When intermetallic LaNiAl (space group P-62m, No. 189) (+2.4% (0001) biaxial strain, out-of-plane dimension fixed) is calculated with PET-OMAD-S (machine-learned potential), the energy relative to the unstrained cell is 10.96 meV/atom and the mean in-plane stress, positive in tension is 3.345 GPa.

When BrSbSe (space group P3m1, No. 156) is calculated with HSE06+D3, the volume is 30.3 Å³/atom.

We ran r2SCAN meta-GGA on intermetallic CuAg5Sn2 (space group Pm, No. 6) and found that its shortest distance from Ag to its first shell of neighbours is 2.833 Å and its longest distance from Ag to its first shell of neighbours is 3.070 Å.

When Sc2InSe (scandium indium selenide) (space group R-3m, No. 166) (uniaxial [11-20] strain of +3%) is calculated with r2SCAN meta-GGA, the lattice constant a is 3.703 Å, the lattice constant c is 22.56 Å, the density is 5.184 g/cm³, the mean distance to the nearest neighbour is 2.776 Å, the shortest distance from In to its first shell of neighbours is 3.026 Å and the longest distance from In to its first shell of neighbours is 3.032 Å.

When Rb3NaAu2Sb2 (rubidium sodium gold antimonide) (space group Pm, No. 6) is calculated with DSH, the calculated band gap is 1.56 eV.

We ran DFT (PBEsol) on intermetallic ScWNi (space group Imma, No. 74) and found that its density is 10.11 g/cm³, its lattice constant a is 5.006 Å, its lattice constant b is 5.143 Å and its mean distance from the Ni site to its 12 nearest neighbours is 2.777 Å.

When CdZn7Se8 (cadmium zinc selenide) (space group P3m1, No. 156) is calculated with DFT (PBEsol), the volume is 23.1 Å³/atom.

When Cu4Hg2SiGeS8 (space group Amm2) is calculated with HSE12s, the calculated band gap is 1.54 eV.

When Zr2IrNi3Si4 (zirconium iridium nickel silicide) (space group P-4m2, No. 115) is calculated with HSE06 hybrid DFT (remark: doubtful: it includes the strain energy of another functional's geometry), the energy of formation is -0.95 eV/atom.

When HfMoSi2C4 (space group P3m1) is calculated with MACE-MPA-0 (machine-learned potential) (remark: doubtful: it relaxed to a cell whose proportions differ from the given one's by over 8%), the elastic constant C44 is 40.05 GPa and the Poisson's ratio (Hill average) is 0.359.

When Cd2Be4Se3Te3 (space group P3m1) is calculated with HSE06 hybrid DFT, the calculated smallest direct gap is 1.265 eV.

When 3R-AgGaO2 is calculated with LAK, the volume is 12.6 Å³/atom. When AgGaO2 (Pna21) is measured, the volume is 13.59 Å³/atom (293 K, diffraction).

We ran r²SCAN+D4 on kyanite (Al2SiO5) (space group P-1) and found that its hole mass (harmonic mean over directions) is 2.407 m_e.

When Bi2O5S (space group P1, No. 1) (P = 7.5 GPa) is calculated with r2SCAN meta-GGA, the volume is 12.9 Å³/atom.

We ran MS2 on Ta4V6GaSi (tantalum vanadium gallium silicide) (space group P-3m1, No. 164) (remark: doubtful: it includes the strain energy of another functional's geometry) and found that its energy of formation is -0.25 eV/atom.

When CaBr2 (calcium bromide) (space group Pnma, No. 62) is calculated with vdW-DF3-opt1, the volume is 31.6 Å³/atom. Experiment gives CaBr2 (Pnnm) a volume of 32.74 Å³/atom (diffraction).